Simulation summary

According to EAM (force field), TaCo4Al3 (I4/mmm, No. 139) has an atomic volume of 13.6 Å³ per atom.
According to r²SCAN, CrRh (Pm-3m, No. 221) has a ΔEf of -0.04 eV/atom.
At the rVV10 level, 2Ha-tantalum(IV) selenide (-3% uniaxial strain along [11-20]) shows an atomic volume of 22.7 Å³ per atom. Experimentally, unstrained TaSe2 (P63/mmc) has a volume of 21.58 Å³/atom (diffraction).
At the r²SCAN level, In2Si2O7 (C2/m) (at 3 GPa) (remark: doubtful) shows a direction-averaged hole mass mh (harmonic mean) of 2.217 m₀.